Computed values

At the HSE06, corrected for spin-orbit coupling level, ZrGeTe4 (Cmc21) shows a formation energy of -0.62 eV/atom.
At the revPBE+D3 level, terbium iron garnet (Tb3Fe5O12) shows a formation energy of -2.13 eV/atom.
When NbAu2 (P6/mmm) is measured, the volume is 16.89 Å³/atom (diffraction). According to rVV10, NbAu2 (P6/mmm) has a V/N of 18.1 A^3/atom.
At the revPBE level, Bi7O5F11 (C2, No. 5) shows a formation energy of -1.91 eV/atom.
Experiment gives BaTe4O9 (C2/c) a volume of 16.88 Å³/atom (293 K, diffraction). At the revPBE+D3 level, BaTe4O9 (C2/c, No. 15) shows a V/N of 16.8 A^3/atom.
As measured, Nd3Te4 (I-43d) has a = 9.43 Å (Th3P4 type). According to SCAN, Th3P4-type Nd3Te4 has an a-axis lattice constant of 9.524 Å.
According to r²SCANh, diopside (CaMgSi2O6) has a high-frequency relative permittivity of 2.78.
In experiments on Pd2In3 (P-3m1), the formation enthalpy is -276.2 kJ/mol (powder, 320 K, liquid-tin solution calorimetry). At the DFT (PBE) level, intermetallic Pd2In3 (P-3m1, No. 164) shows a formation energy of -0.47 eV/atom.
At the DFT (PBE) level, the potassium gold tin sulfide K2Au2SnS4 (P-1, No. 2) shows a formation energy of -0.70 eV/atom.
As measured, Li2Se (Fm-3m) has a volume of 18.05 Å³/atom (diffraction). At the DFT (PBE) level, antifluorite Li2Se (Fm-3m, No. 225) shows a V/N of 18.1 A^3/atom.
When YbCd6 (I23) is measured, a = 15.638 Å (diffraction). At the BLYP level, YbCd6 (I23) shows an a-axis lattice constant of 16.327 Å.
According to revPBE+D3, rutile-type CoF2 (remark: D3 may have made this false) has a calculated band gap E_g of 0.68 eV.